Simulation summary

SevenNet-0 (machine-learned potential) predicts that tetragonal BaNbMnSb2 (#119) (remark: without LO-TO splitting) has a highest zone-center phonon of 152 cm⁻¹.

SCAN gives hexagonal Ba3S2Se (#187) a theoretical smallest direct gap of 2.603 eV.

GFN1-xTB (tight binding) gives rhombohedral Ti4HfCN4 (#160) (-0.75% isotropic strain within the (0001) plane) an energy relative to the unstrained cell of 1.347 meV/atom and a mean in-plane stress, positive in tension of -3.474 GPa.

LDA predicts that trigonal Ru2PtNi (#156) (-0.5% isotropic strain within the (0001) plane) (remark: doubtful: the average over energy may be far from the value at the Fermi level itself, and can even change the other way) has a density of states within about 0.2 eV of the Fermi level of 1.285 states/eV per atom.

PBE gives layered lithium nickel oxide (#166) (+0.75% isotropic strain within the (0001) plane) a magnetic moment of 0.25 μB per atom.

PBEsol predicts that trigonal magnesium germanium nitride (MgGeN2) (#156) has a volume of 12.0 Å³ per atom.

GFN1-xTB (tight binding) predicts that tetragonal InGa2AlAs4 (#115) (uniaxially strained by -2.4% along [100]) has an energy relative to the unstrained cell of 2.890 meV/atom and a uniaxial stress, positive in tension of -1.671 GPa.

HSE06@PBE predicts that tetragonal SrCaZr2O6 (#121) has a theoretical band gap of 5.67 eV.

HSE06 gives orthorhombic La3RuAl2O9 (#65) (remark: doubtful) a largest spin moment on one atom of 0.466 μB.

PBEsol predicts that tetragonal Ca2CoAg (#123) (-2% isotropic strain within the (001) plane) has a volume of 21.0 Å³ per atom.

PBE gives orthorhombic Lu2PdNiGe2 (#59) a lattice constant a of 4.275 Å, a lattice constant b of 13.59 Å and a lattice constant c of 7.388 Å.

PET-OMat-S (machine-learned potential) predicts that orthorhombic ZnSiH6 (#74) (remark: without LO-TO splitting) has a highest zone-center phonon of 1899 cm⁻¹.

rev-vdW-DF2 gives trigonal HfMoSeTe3 (#156) (+2% isotropic strain within the (0001) plane) a theoretical band gap of 0.00 eV.

r2SCAN gives monoclinic Ga2InBAs4 (#6) (+3.6% isotropic strain within the (001) plane) an energy relative to the unstrained cell of 27.25 meV/atom and a mean in-plane stress, positive in tension of 5.258 GPa.

r2SCAN+rVV10 predicts that Na12Au2CuAgO8 (Amm2) has a theoretical smallest direct gap of 1.712 eV.

PBEsol predicts that alpha-LiAlO2 (R-3m) (+2.4% biaxial strain in the (0001) plane, other dimensions held) (remark: without LO-TO splitting) has a highest zone-center phonon of 684 cm⁻¹.

PBE predicts that CdGeNAs (P3m1) has a volume of 20.1 Å³ per atom.

PW91 gives orthorhombic Cd4SSe2Te (#25) a hole mass (harmonic mean over directions) of 0.160 m_e.

GFN1-xTB (tight binding) gives orthorhombic VCo3Si8 (#65) a lowest optical phonon at the zone centre (negative if imaginary) of -68.52 cm⁻¹.

r2SCAN predicts that tetragonal BaYCu2O5 (#123) (ε_biax = -2.25% in the (001) plane, all other strains zero) has a density of states within about 0.2 eV of the Fermi level of 0.433 states/eV per atom and a mean in-plane stress, positive in tension of -10.89 GPa.

revTPSS predicts that monoclinic VCuCl2F (#12) (at 4.5 GPa) has a magnetic moment of 0.00 μB per atom.

GFN1-xTB (tight binding) predicts that fluorite-type CoSi2 (Fm-3m) (+2% biaxial strain in the (001) plane) has a volume of 13.9 Å³ per atom. Measurements on unstrained CoSi2 (Fm-3m) find a volume of 12.87 Å³/atom (diffraction).

LDA gives α-tin monoselenide a volume of 25.2 Å³ per atom. When SnSe (Fm-3m) is measured, the volume is 27.27 Å³/atom (diffraction).

MACE-MPA-0 (machine-learned potential) predicts that tetragonal LaRh2InSn (#107) has a shear modulus (Hill average) of 12.90 GPa, a Young's modulus (Hill average) of 36.31 GPa, an elastic constant C11 of 74.26 GPa, an elastic constant C12 of 48.86 GPa, an elastic constant C13 of 68.97 GPa and an elastic constant C33 of 109.9 GPa.

LDA gives a nanosheet of cadmium chloride (CdCl2) (biaxial in-plane strain ε = +1.6%) an energy relative to the unstrained cell of 1.777 meV/atom and a mean in-plane stress, positive in tension of 0.680 N/m.

PW91 gives monoclinic GaScSi2O7 (#5) (remark: doubtful: it includes the strain energy of another functional's geometry) a formation energy of -2.72 eV per atom.

LDA gives rhombohedral ScGaAlInO6 (#146) (uniaxially strained by -0.75% along [0001]) a volume of 10.2 Å³ per atom.

TPSS predicts that cubic barium iron tantalate (Ba2FeTaO6) (#225) has a magnetic moment of 0.17 μB per atom.

AM05 predicts that rhombohedral Zr8O13 (#148) (remark: doubtful) has an electron effective mass of 0.74 electron masses.

vdW-DF2 gives B2 NiGa (#221) (-3% isotropic strain within the (110) plane) a volume of 13.6 Å³ per atom. In experiments on unstrained NiGa (Pm-3m), the volume is 12.09 Å³/atom (diffraction).

PBE+D3(BJ) predicts that tetragonal In4SbBi3 (#107) has a volume of 29.4 Å³ per atom.

LDA+SOC predicts that cubic cesium chloride (CsCl) (#216) has a theoretical smallest direct gap of 4.411 eV. As measured, CsCl (Pm-3m) has a band gap of 8.2 eV.